| compound | space group | experiment | method | cell volume per atom [A^3/atom] |
|---|---|---|---|---|
| Na2Ca3Ta2O9 | R32 | volume 13.77 Å³/atom (293 K, diffraction) | DFT-r2SCAN | 14.0 |
| Mg1 Pd2 Ti1 | Fm-3m | - | DFT-PBE | 16.0 |